Calculated properties

Crystal  Symmetry  Case  Theory  Remark  Result  observed
PbCdSeTe  Pmm2  -  HSE06@PBE  -  computed E_gap 0.96 eV  -
MnCoPtNi  Pmmm, orthorhombic  -  MACE-MPA-0 (machine-learned potential)  -  volume 12.9 Å^3/atom  -
Rh2O3  R-3c  +1.5% biaxial strain in the (10-10) plane  HSE06@PBE  -  computed E_gap 2.06 eV  unstrained Rh2O3 (corundum, R-3c): optical gap = 1.22 eV (298 K, indirect, reflectance)
Ruddlesden-Popper Sr2MnO4  -  +1.6% biaxial (001) strain at constant perpendicular cell length  DFT (PBE)  -  magnetic moment 0.00 Bohr magnetons per atom  -
MgCl2  -  atomically thin sheet  r2SCAN meta-GGA  -  formation enthalpy -2.14 eV per atom  -
Co3Mn4O6F6  I-43m, cubic  -  r2SCAN meta-GGA  -  magnetic moment 0.37 Bohr magnetons per atom  -
molysite (FeCl3)  R-3, rhombohedral  -  r2SCAN meta-GGA  -  computed E_gap 1.51 eV  -
ordered Si0.5Ge0.5  Cc, monoclinic  -  HSE06@PBE  -  computed lowest direct bandgap 1.163 eV  -
LuAu2In  Fm-3m  +3% biaxial strain in the (001) plane  DFT (PBE)  -  volume 21.1 Å^3/atom  unstrained LuAu2In (Fm-3m): volume = 19.84 Å³/atom (diffraction)
In4GaBP6  Cm, monoclinic  -  DFT-LDA  -  formation enthalpy -0.12 eV per atom  -
Fe2IrPd  P4/mmm, tetragonal  -  DFT (PBE)  -  volume 13.6 Å^3/atom  -
NbS2  -  atomically thin sheet  DFT (PBE)  -  mean distance to the closest neighbouring atom 2.483 Å; thickness d from the bottommost to the topmost atom 3.076 Å; lattice parameter along the a axis 3.377 Å; average distance from the S site to its 3 nearest neighbors 2.483 Å  -
Cu2InScO4  P-31m, trigonal  [0001] axis strained uniaxially by +1.5%  DFT (PBE)  -  m_e* 0.61 m_0  -
SnGe  F-43m  -  GFN1-xTB (tight binding)  -  volume 28.3 Å^3/atom  -
Nb2S3Te  P3m1  -  DFT-LDA  -  density of electronic states g(E) within roughly 0.2 eV on either side of the Fermi level 0.940 states/eV per atom  -
Rh3Co7  P3m1, trigonal  +2% biaxial (0001) strain at constant perpendicular cell length  DFT (PBEsol)  -  density of electronic states g(E) within roughly 0.2 eV on either side of the Fermi level 1.121 states/eV per atom; spin polarization P close to the Fermi level -24.28 %; maximum local spin moment 1.803 μB; average in-plane stress (σ_xx + σ_yy)/2 (tensile > 0) 10.92 GPa  -
YScGa4N6  Cm, monoclinic  +1.6% biaxial (100) strain at constant perpendicular cell length  DFT-LDA  -  hole eff. mass (directional harmonic avg.) 1.405 m_0  -
YScSi2O7  C2, monoclinic  -  DFT (PBE)  -  m_e* 1.88 m_0  -
perovskite BaZrS3  Pnma  -  DFT (PBEsol)  doubtful  orientationally averaged electronic relative permittivity ε_r,∞ 8.173; direction-averaged n(0) 2.859  -
In2GaP2Sb  P3m1  -  r2SCAN meta-GGA  -  lattice parameter along the a axis 4.229 Å; lattice parameter c 10.35 Å; ρ 5.004 g/cm³; mean distance to the closest neighbouring atom 2.506 Å  -
rock-salt CdTe  Fm-3m  -  DFT (PBE)  -  bulk modulus 47 GPa  bulk modulus = 68.7 GPa (6-coordinate, high-pressure phase)
LaSc2RuO6  R3, rhombohedral  -  DFT (PBE)  -  maximum local spin moment 0.803 μB  -
Ga5AlN6  P31m, trigonal  under biaxial strain of +0.75% in the (0001) plane  DFT (PBE)  -  ΔE vs. the undeformed cell 1.651 meV atom⁻¹; average in-plane stress (σ_xx + σ_yy)/2 (tensile > 0) 2.974 GPa  -
CaHF  F-43m  -  HSE06@PBE  -  computed lowest direct bandgap 6.566 eV  -